First-principles data

When alpha-moly disilicide in I4/mmm (-0.8% [110] uniaxial strain) is calculated with PBEsol, the atomic volume is 13 Å³ per atom. In experiments on unstrained MoSi2 (I4/mmm), the volume is 13.42 Å³/atom (diffraction). We ran AM05 on tetragonal LaSiGeTaO8 in I-4m2 ((100) biaxial strain, ε = -0.75%) (remark: doubtful) and found that its electron band mass is 2.07 m₀. We ran PBE on Rb2P3 in Fmmm and found that its density is 2.645 g/cc, its mean NN distance is 2.722 Å, its length of lattice vector a is 9.091 Å, its b is 9.792 Å, its cell parameter along the c axis is 14.88 Å and its average of the 2 shortest interatomic distances from the P site is 2.176 Å. When it is measured, a = 9.01, b = 9.641, c = 14.629 Å (diffraction, on the paper's own axes). We ran HSE06@PBE on tetragonal BaPt2S3 in P4_12_12 ((001) biaxial strain, ε = -0.8%) and found that its calculated direct band gap is 2.334 eV. We ran PBE on tetragonal MnFe2Ni3 in P4/mmm ((001) in-plane biaxial strain of +1%, no out-of-plane cell relaxation) and found that its DOS near EF (about ±0.2 eV) is 0.897 states/eV per atom, its spin polarisation near the Fermi level is -23.08 % and its max. atomic spin moment ms is 3.047 μ_B. When hexagonal Zr5CuPb3 in P6_3/mcm (external pressure of 2 GPa) is calculated with PBEsol, the atomic volume is 21 Å³ per atom. When hexagonal WReTe4 in P-6m2 is calculated with vdW-DF-cx, the DOS near EF (about ±0.2 eV) is 0.616 states/eV per atom. We ran PBE on BeCd2S2Se in P3m1 (remark: without LO-TO splitting) and found that its top zone-centre optical mode is 589 1/cm. We ran PW91 on HfOs in Pm-3m (+1% biaxial strain in the (111) plane) and found that its atomic volume is 18 Å³ per atom. In experiments on unstrained HfOs (Pm-3m), the volume is 16.99 Å³/atom (diffraction). We ran PBEsol on an atomically thin sheet of Ta3VSe8 and found that its calculated bandgap energy is 0.0 eV. We ran PBEsol on trigonal GeSi2 in P-3m1 (-2.4% [1-100] uniaxial strain) and found that its length of lattice vector a is 3.832 Å, its cell parameter along the c axis is 9.556 Å, its density is 3.466 g/cc, its mean NN distance is 2.353 Å, its distance from germanium to the closest atom in its first coordination shell is 2.364 Å and its longest Ge–X distance (X = first-shell neighbor) is 2.450 Å. When YAl3O6 in C2/m (-3.6% biaxial strain in the (001) plane) is calculated with r²SCAN, the longest Y–X distance (X = first-shell neighbor) is 2.341 Å and the strain perpendicular to the (001) plane is 2.572 %. When monoclinic Zn6S5Te in Cm (+2% [100] uniaxial strain) is calculated with HSE06@PBE, the calculated direct band gap is 1.494 eV. When trigonal Mo4Se5Te3 in P3m1 ((0001) biaxial strain, ε = +2.4%) is calculated with PBE+D3(BJ), the atomic volume is 22 Å³ per atom. We ran SevenNet-0 (machine-learned potential) on cubic LuTbMn4 in F-43m and found that its polycrystalline P-wave velocity is 3.432 km s⁻¹, its polycrystalline transverse sound velocity is 0.988 km s⁻¹ and its Debye characteristic temperature from elastic data is 134.4 K. When HfPI in P3m1 is calculated with vdW-DF2, the reciprocal of the direction-averaged inverse hole effective mass is 1.095 m₀, the Voigt–Reuss–Hill shear modulus is 15.11 GPa, the Hill Young's modulus EH is 38.21 GPa, the elastic constant C11 is 89.91 GPa and the elastic constant C12 is 23.57 GPa.